Computed values

Within HSE06, the (110) AgGaTe₂ surface (I-42d) (t_film = 11.1 Å) is found to have a calculated energy gap of 2.03 eV. In experiments on bulk AgGaTe2 (I-42d), the band gap is 1.36 eV.
the (100) Z-phase NbCrN surface (t_film = 6.0 Å) was studied in vdW-DF-cx, where its calculated energy gap equals 0.00 eV.
the (100) Sc₅InN₆ surface (C2/m) (t_film = 6.8 Å) was studied in LDA, where its calculated energy gap equals 0.67 eV.
Within HSE06@PBE, the (0001) alpha-Ga₂O₃ surface (R-3c) (t_film = 6.8 Å) is found to have a calculated energy gap of 4.53 eV. In the lab, bulk Ga2O3 (α, corundum, R-3c) shows a band gap of 5.1 eV.
the (0001) Ag surface (R-3m) (t_film = 7.0 Å) was studied in revPBE, where its calculated energy gap equals 0.00 eV. Experimentally, bulk Ag (phase not stated) has a band gap of 0 eV (a metal, no gap).
Within r²SCAN0+D4, alpha-quartz SiO2 (P3221) is found to have a calculated energy gap of 8.82 eV. Measurements on SiO2 (P3221) find a band gap of 8.9 eV (hexagonal, direct).
Within r²SCAN, the (0001) ilmenite-type MgGeO₃ surface (R-3) (t_film = 9.3 Å) is found to have a calculated energy gap of 4.58 eV. Experimentally, bulk MgGeO3 (Pbca) has an optical gap of 5.68 eV (polycrystal, 295 K, diffuse reflectance).
Within PBE, the (11-20) TaGe₂Sb surface (R3m) (t_film = 5.5 Å) is found to have a calculated energy gap of 0.00 eV.
Within PBE, Hf₄Zr₂Ni₃Pt₃Ge₆ (Pmm2) is found to have a calculated energy gap of 0.42 eV.
Within HSE06@PBE, α-GeTe is found to have a calculated energy gap of 0.83 eV. Experiment gives it an optical gap of 0.8 eV (crystalline, approximate absorption edge, probably Burstein-shifted above the true gap).
Within PBE+D3(BJ), InGaSe2 (R3m) is found to have a calculated energy gap of 0.33 eV.
Within HSE06, the (010) Cu₂SnS₃ surface (Cc) (t_film = 11.4 Å) is found to have a calculated energy gap of 0.97 eV.